Computed values

| Compound | Symmetry | System | Theory | Remark | Result | expt. |
|---|---|---|---|---|---|---|
| pristine aluminum (111) substrate | - | C atom (bonded to H and 2 C) of intact adsorbed acetylacetone (enol), surface coverage 0.91 nm⁻² | r2SCAN ΔSCF on r2SCAN+rVV10 geometries | not checked against measurements | core-level C 1s binding-energy shift (relative to C bonded to H and 2 C in gaseous Hacac, after adding the adsorbate-free surface's work function) -1.97 eV; initial-state part of the C 1s shift (relative to C bonded to H and 2 C in gaseous Hacac, after adding the adsorbate-free surface's work function) 0.34 eV; final-state (screening) part of the C 1s shift (relative to C bonded to H and 2 C in gaseous Hacac, after adding the adsorbate-free surface's work function) -2.31 eV | - |
| the reaction C2H4* → 2 CH2* on W(110) | - | - | harmonic transition-state theory on RPBE//rev-vdW-DF2 | - | log10 of the forward rate constant in s⁻¹ at 200 °C 5.0; log10 of the forward rate constant in s⁻¹ at 300 °C 6.4; log10 of the forward rate constant in s⁻¹ at 400 °C 7.5; log10 of the backward rate constant in site⁻¹ s⁻¹ at 300 °C and unit coverages 1.9; log10 of the probability of reaction per surface impingement from the gas at 300 °C -1.2 | - |
| XeF2 adsorbed on Si(100)-(2×1), with one Cl on each dimer atom | - | coverage 0.85 per nm², intact | HSE06-D3//r2SCAN+rVV10 | not checked against measurements; at best metastable, as a reacted form is lower in r2SCAN+rVV10 | E$_{ads}$ (negative for stable adsorption) -0.22 eV | - |
| the reaction 1.321 MoSi2(s) + MoF5(g) → 0.4643 Mo5Si3(s) + 5/4 SiF4(g) | - | - | optB88-vdW//rev-vdW-DF2 | this method missed its lab check, putting depositions too far uphill | electronic energy change of the reaction, ΔE -5.24 eV; ΔG$_{rxn}$ (200 °C, each gas at 1 bar) -5.17 eV; ΔG$_{rxn}$ (300 °C, each gas at 1 bar) -5.16 eV; ΔG$_{rxn}$ (400 °C, each gas at 1 bar) -5.15 eV | - |
| non-crystalline Ga-Zn oxide of metal composition Ga:Zn = 5:1 | - | Ga atom (bonded to 4 O; 3.52 Å from the defect) at an O vacancy holding one H (charge +1; as H on metal; the missing O was bonded to 3 Ga; nearest metals Ga at 1.8 Å, Ga at 2.2 Å, Ga at 2.4 Å, Ga at 3.3 Å and Ga at 3.5 Å) | r²SCAN | not checked against measurements; a learned potential made the glass; without the cell's charged background, about 0.2 eV higher per unit of positive charge; with the core hole its sign may differ | initial-state ΔBE(Ga 1s) vs. the Ga mean in the defect-free film 0.39 eV; Ga 1s binding energy shift in the initial-state approximation, relative to the same atom without the defect 0.07 eV | - |
| dissociation of adsorbed CH$_{3}$NCCH$_{2}$ into CH$_{2}$CNCH$_{2}$* and H* on Al-terminated RuAl(100) | - | - | optB88-vdW//rev-vdW-DF2 | not checked against measurements | Δ$_{r}$E for separately adsorbed species 0.14 eV | - |
| tungsten-doped SnO$_{2}$ (P42/mnm) with [W_Sn] = 8.6×10²⁰ cm⁻³ (3.12% of that sublattice) | - | regularly spaced neutral dopants, constrained to the pristine r2SCAN cell, no SO coupling | TASK on r2SCAN geometries | not checked against measurements; one dopant per cell can't show mixed charge states; dopant states pin the Fermi level, so the carrier count is an estimate | number of conduction-band electrons per donor 0.61 | - |
| Mn-substituted polar orthorhombic Hf$_{0.5}$Zr$_{0.5}$O$_{2}$ with Mn on 6.25% of cation sites and 3.12% of the O sites vacant to compensate it | - | fully relaxed Hf$_{15}$Zr$_{15}$Mn$_{2}$O$_{62}$ supercell, one special quasi-random structure | HSE06 on r2SCAN+rVV10 geometries | not checked against measurements | calculated band-gap energy (counting any defect levels) 3.58 eV | - |
| tBuOH adsorbed on TiN(111), with a full layer of NH in the places of the next N | - | molecular adsorbate, areal density 1.08 nm⁻² | r2SCAN+rVV10 | not checked against measurements; an idealized termination | E$_{ads}$ (negative for stable adsorption) -0.57 eV | - |
| cubic Sc$_{2}$O$_{3}$ | No. 206 | - | rev-vdW-DF2 | - | mean atomic volume 11.9 Å³/atom | volume = 11.80 Å³/atom (diffraction) |
| gas-phase reaction ScCp2Cl → ScCpCl + Cp | - | - | rev-vdW-DF2//PBE0-D3(BJ) | not checked against measurements | molar reaction enthalpy at 298 K 402.9 kJ mol⁻¹ | - |
| Nb + Lu system (two neutral atoms in free space) | - | lowest-lying state found, unrestricted orbitals | scalar-relativistic ωB97M-V | unlike r2SCAN's | net unpaired electron count at an internuclear distance of 1.4 Å 2; net unpaired electron count at an internuclear distance of 1.5 Å 2; net unpaired electron count at an internuclear distance of 1.6 Å 2; net unpaired electron count at an internuclear distance of 1.8 Å 2 | - |
| the gas-phase dissociative ionization e⁻ + InH3(AsH3) → InH3⁺ (as loosely held pieces) + AsH3 + 2 e⁻ | - | - | CCSD(T)//ωB97X-D3(BJ) | not checked against measurements | thermodynamic threshold energy at 0 K 9.92 eV | - |
| unsupported 8-cation-layer (110) slab cleaved from ferroelectric o-HfO$_{2}$ (Pca21) | - | polar direction c, 3 O → 2 N exchanges at a density of 1 per 36 Å² on each side | HSE06 on r2SCAN+rVV10 geometries | not checked against measurements; the k-mesh can miss a band edge | ionisation potential averaged over the two faces 5.89 eV; average electron affinity (EA) of the top and bottom surfaces 1.35 eV; calculated band-gap energy (counting any surface states) 4.54 eV | - |
| CH⁺ + CH⁻ channel in electron-impact dissociation of gas-phase C$_{2}$H$_{2}$ | - | parent molecule: acetylene | PBE0-D3(BJ)//ωB97X-D3(BJ) | not checked against measurements | thermodynamic threshold energy at 0 K 19.55 eV | - |
| gas-phase oxidative addition Rh(C2H4)Cp + SiH2Cl2 → Rh(SiH2Cl)(C2H4)CpCl | - | - | ωB97X-D3(BJ) | - | ΔS$_{rxn}$ at 298 K and 1 bar -178.4 J/(mol K); ΔZPE of reaction 9.9 kJ mol⁻¹ | - |
| O-deficient Al-doped monoclinic ZrO$_{2}$ (P21/c), 6.25% of cations replaced by Al, 1.56% of O sites vacant to balance the dopant and 1.56% more vacant and uncompensated | - | fully relaxed Zr$_{30}$Al$_{2}$O$_{62}$ supercell, one special quasi-random structure | DFT-LDA | not checked against measurements | energy relative to the polar orthorhombic Pca2_1 phase -12.1 meV per formula unit | - |
| Ce-doped polar orthorhombic HfO$_{2}$ (Pca2₁) with Ce on 6.25% of cation sites | - | in-plane lattice fixed to the polar phase's (001) plane at -2% biaxial strain, most stable orientation of this phase, one Hf$_{30}$Ce$_{2}$O$_{64}$ special quasirandom structure | DFT-LDA | not checked against measurements | short lattice constant of the pseudocubic cell 4.906 Å; b$_{pc}$ (a$_{pc}$ ≤ b$_{pc}$ ≤ c$_{pc}$) 5.096 Å; longest cell edge in the pseudocubic setting 5.221 Å | - |
| gas-phase adduct of Ru(CO)$_{3}$ with NH$_{3}$ preceding oxidative addition to form RuH(NH$_{2}$)(CO)$_{3}$ | - | singlet state | PBE0-D3(BJ)//ωB97X-D3(BJ) | not checked against measurements | ΔH(298 K) relative to separated reactants -147.0 kJ mol⁻¹ | - |
| bare CoSi2(111), ending in a Si-Co-Si trilayer | - | C atom (bonded to 3 H and C; C-C 1.48 Å) of intact adsorbed acetylacetone (enol), coverage 0.91 per nm² | RPBE ΔSCF on r2SCAN+rVV10 geometries | its lab check passed, but had no case like this | C 1s BE (vs. E$_{F}$, one-point calibration to experiment) 285.17 eV | - |
| bare Mo(110) | - | MoCl5 adsorbed on a full inhibitor layer of pinacolborane (bound by HBpin → BC6H12O2* + ½ H2; 2.6 per nm²), 1.54 nm² cell | transition-state theory on r2SCAN+rVV10 | not checked against measurements; each molecule is taken to wait as the bound ion; the adsorbed precursor is ionized, so this holds only at about one per cell; with estimated vibrations | Arrhenius E$_{des}$ for intact molecular desorption at 400 °C 2.08 eV; lg(A/s⁻¹) for desorption of the undissociated molecule, T = 400 °C 16.8; log10 of the molecular desorption rate constant in s⁻¹ at 250 °C -3.3; log10 of the molecular desorption rate constant in s⁻¹ at 400 °C 1.2; log10 of the molecular desorption rate constant in s⁻¹ at 550 °C 4.1 | - |
| gas-phase electron–CHFCl collision process yielding the CHCl⁺ fragment ion, a neutral F atom and 2 free electrons | - | - | r2SCAN-D4//ωB97X-D3(BJ) | not checked against measurements | thermodynamic threshold energy at 0 K 14.07 eV | - |
| anatase TiO2 with 1 Mg for Ti and 2 Sb for Ti in 8 formula units | - | lowest arrangement found, stress-free, space group P2, the ideal anatase cell's axes a ≤ b | PBEsol on r2SCAN+rVV10 geometries | not checked against measurements | a-axis Born effective charge averaged over the Mg atoms 2.38 e; avg. Mg Born effective charge (BEC, bb component) 2.38 e; site-averaged BEC of Mg along c 2.36 e; a-axis Born effective charge averaged over the O atoms -2.63 e; avg. O Born effective charge (BEC, bb component) -2.63 e; site-averaged BEC of O along c -2.36 e | - |
| the aqueous cleavage of the Si-Ge bond of SiHF2-GeH3 (a cluster model of SiGe) by HF | - | 3 further explicit waters, etchant at 1 mol/L, associative path | r2SCAN-D4/SMD//B3LYP-D4 | this method missed its lab check | relative Gibbs energy of the pre-reactive complex (25 °C, separated reactants as zero) 29.5 kJ mol⁻¹; free energy of intermediate 1 (adduct) at 25 °C with respect to the separated reactants 13.7 kJ mol⁻¹; Gibbs energy at 25 °C of the second transition state, where the silicon–germanium bond breaks, referenced to infinitely separated reactants 56.5 kJ mol⁻¹; G$_{rel}$ of intermediate 2 after bond scission and attachment of a new group to the center (25 °C, reference: separated reactants) 39.0 kJ mol⁻¹; Gibbs free energy change at 25 °C from the separated reactants to the third transition state (2 H transfers) 45.0 kJ mol⁻¹; Gibbs free energy of the product complex relative to the separated reactants at 25 °C -85.1 kJ mol⁻¹ | - |